[r2SCAN meta-GGA] ordered Ga0.5Al0.5P0.5Sb0.5 (space group Pmm2, #25): formation energy per atom = -0.4 eV/atom
[HSE06 hybrid DFT] cubic rubidium tetrahydroborate (space group F-43m, #216): density = 1.965 g/cm^3, mean nearest-neighbour (NN) spacing = 1.514 Å, lattice constant a = 6.974 Å, mean Rb-site bond distance (CN = 12) = 2.954 Å [experiment: RbBH4 (cubic, Fm-3m): density = 1.92 g/cm³]
[r2SCAN meta-GGA] Cs3As (space group Fm-3m) (remark: without LO-TO splitting): ω_max(Γ) = 80 cm^-1
[r2SCAN meta-GGA] Br1 Ca1 Cl1 H2 O2 Sr1 (space group Cm, #8) (remark: doubtful): reciprocal of the direction-averaged inverse hole effective mass = 1.514 m_e
[DFT (PBEsol)] Co1 Ni1 V10 (space group C2/m, #12) (remark: doubtful: the cell and its end members may not have kept one structure): formation energy referenced to the Cmmm phases of V5Co and V5Ni = 1.952 meV per atom
[r2SCAN meta-GGA] lithium tantalate (LiTaO3) (space group Cmmm, #65): calculated band gap E_g = 2.8 eV [experiment: LiTaO3 (R3c): band gap = 4.8 eV]
[HSE06 hybrid DFT] NiAs-type NbS (space group P63/mmc), +1.5% biaxial strain in the (10-10) plane: volume = 15 A^3/atom [experiment: unstrained NbS (P63/mmc): volume = 15.42 Å³/atom (diffraction)]
[HSE06 hybrid DFT] Ga1 In3 N7 Sc3 (space group R3m, #160): calculated band gap E_g = 2.2 eV